First-principles data

Measurements on InS (Pnnm) find a volume of 23.29 Å³/atom (diffraction). Calculations on InS in I4/mcm with PET-OMAD-S (machine-learned potential) yield a V/N of 24 A^3/atom.
Calculations on InB5P6 in P-62m (at 2 GPa) with HSE06@PBE (remark: doubtful: the step to a band edge, which was taken from another method's bands, may not hold here) yield a theoretical electronic band gap of 0.5 eV.
With r2SCAN meta-GGA, we obtain for PdPtSi2 in Pmn21 (-3% uniaxial strain along [100]) a density of electronic states g(E) within roughly 0.2 eV on either side of the Fermi level of 0.225 states/eV per atom.
With r2SCAN meta-GGA, we obtain for Ba2OBr2 in Ibam (on the lattice of Ba2OI2) a minimum optical phonon frequency ω_min at the Γ point (imaginary modes negative) of 24.80 cm-1.